Computed values

PBEsol predicts that cubic Mg2Cd in Fm-3m, No. 225 (on the lattice of Mg2Sn) has a mean distance to the nearest neighbour of 2.919 Å and a mean distance from the Cd site to its 8 nearest neighbours of 2.919 Å.
PBE predicts that BaLaAl2Ge2 in Pmm2 has a density of states within about 0.2 eV of the Fermi level of 0.414 states/eV per atom.
PBEsol predicts that MoSn2 in P6222 (-1.6% biaxial strain in the (0001) plane) has a volume of 18.7 Å³ per atom.
AM05 predicts that alpha-GeTe in R3m, No. 160 has a lowest optical phonon at the zone centre (negative if imaginary) of 81.93 cm⁻¹.
In the lab, unstrained Hg2SnSe4 (I-4) shows a volume of 27.55 Å³/atom (diffraction). LDA gives tetragonal Hg2SnSe4 in I-4, No. 82 (-1% biaxial strain in the (001) plane) a volume of 26.5 Å³ per atom.
MACE-MPA-0+D3(BJ) (machine-learned potential) predicts that tetragonal ordered CdSe0.5Te0.5 in P-4m2, No. 115 has an energy relative to the Pmc21 structure of 8.27 meV/atom.
PET-OMat-S (machine-learned potential) gives monoclinic Cu6STeCl2 in C2, No. 5 a shear modulus (Hill average) of 14.77 GPa, a Young's modulus (Hill average) of 41.11 GPa, a Poisson's ratio (Hill average) of 0.392, a longitudinal speed of sound in a polycrystal of 3.882 km/s, a transverse speed of sound in a polycrystal of 1.637 km/s and an elastic Debye temperature of 208.6 K.
revPBE gives orthorhombic PbHgO2 in Pmma, No. 51 (remark: doubtful: it relaxed to a cell whose proportions differ from the given one's by over 8%) a calculated band gap of 0.00 eV.
SevenNet-0 (machine-learned potential) gives SrGe2O5 in P-1 a volume of 12.5 Å³ per atom.
PBE predicts that monoclinic Y4Sc3InN8 in P2/m, No. 10 (remark: doubtful) has a mean electron mass of 0.24 electron masses.
Measurements on PbS0.5Se0.5 (alloy, Fm-3m) find a band gap of 0.33 eV (300 K). HSE06 predicts that tetragonal ordered PbS0.5Se0.5 in P4mm, No. 99 has a calculated band gap of 0.72 eV.
rev-vdW-DF2 predicts that thortveitite-type Lu2Si2O7 (on the lattice of Sc2Si2O7) has a mean electron mass of 0.49 electron masses.
PBEsol predicts that GeSiO4 in Cc has a calculated band gap of 4.55 eV.
In the lab, ScAlO3 (Pnma) shows a bulk modulus of 218 GPa (isothermal equation of state from diffraction to 5.2 GPa). rigid-ion Morse (force field) gives monoclinic ScAlO3 in Cm, No. 8 a bulk modulus of 176 GPa.
r2SCAN gives PdRuCo8 in P2/m (-2% biaxial strain in the (010) plane) a net moment of 1.57 μB per atom.
Stillinger-Weber (force field) gives trigonal Cd6S3Se2Te in P3m1, No. 156 (remark: without LO-TO splitting) a top optical phonon of 364 cm⁻¹.